First-principles data

gamma-CuTi [#129] by HSE12s → calculated band gap 0.00 eV
Ir2PdTa3 [#123] by hybrid DFT (HSE06) → calculated band gap 0.00 eV
C4GeSn [#164] by HSE12 → calculated band gap 0.00 eV
C4SiTaTi2 [#156], -3% (10-10) biaxial strain by HISS → calculated band gap 0.00 eV
CdGa4S7 [#15] by DFT (PBEsol) → calculated band gap 0.98 eV
Hg2Pb3S4Te [#44] by TPSS → calculated band gap 0.81 eV
GePt2Si [#129] by hybrid DFT (HSE06) → calculated band gap 0.00 eV
trichromium dicarbide [#63] by hybrid DFT (HSE06) → calculated band gap 0.00 eV [lab value: Cr3C2 (Pnma): band gap = 0 eV (metallic, no gap)]
Y2Cr2B3 [C2/m] by PBEsol+DMFT → calculated band gap 0.00 eV
LiRhS2 [#166] by DSH → calculated band gap 2.23 eV
TiRh [P4/mmm], +3% uniaxial strain along [001], other dimensions held by hybrid DFT (HSE06) → calculated band gap 0.00 eV [lab value: unstrained TiRh (phase not stated): band gap = 0 eV (a metal, no gap)]
CaMn2O3 [#65] by r²SCAN+rVV10 → calculated band gap 0.00 eV
CF2Sc2 [#166] by B1WC → calculated band gap 1.93 eV
Ag3AlLa2Sn4 [#115] by hybrid DFT (HSE06) → calculated band gap 0.00 eV
magnesium carbodiimide [#166], uniaxial strain ∥ [0001]: -2% by r²SCAN+rVV10 → calculated band gap 4.39 eV
Ge2SnS3 [P-3m1] by BEEF-vdW (remark: doubtful: so small a gap may close between the k-points) → calculated band gap 0.02 eV
AuF6GaNa2 [#12] by M05-2X → calculated band gap 8.19 eV
BaSrMg2Si2 [P4mm], -3.6% uniaxial strain along [100] by AM05 → calculated band gap 0.00 eV
AlC4Cs2InO12 [#2], at the lattice parameters of Cs2AlGaC4O12 by SCAN → calculated band gap 4.59 eV
GeSc2Te4 [#227] by hybrid DFT (HSE06) → calculated band gap 0.94 eV
β-indium(II) selenide [#194], uniaxial strain ∥ [0001]: -2% by DD-r²SCANH → calculated band gap 1.37 eV [lab value: unstrained InSe (P63/mmc): band gap = 1.34 eV (single crystal, 17 K, optical absorption edge)]
BaPdGa6 [P4/mmm], +1% biaxial strain in the (001) plane by MS2 → calculated band gap 0.00 eV
Ba3V2O8 [R-3m], +2% biaxial strain in the (0001) plane by evGW@r²SCAN → calculated band gap 7.18 eV [lab value: unstrained Ba3V2O8 (R-3m): optical gap = 3.57 eV (powder, diffuse reflectance edge)]
Pd3Ag2 [P4/mmm], +1% biaxial strain in the (001) plane by AM05 → calculated band gap 0.00 eV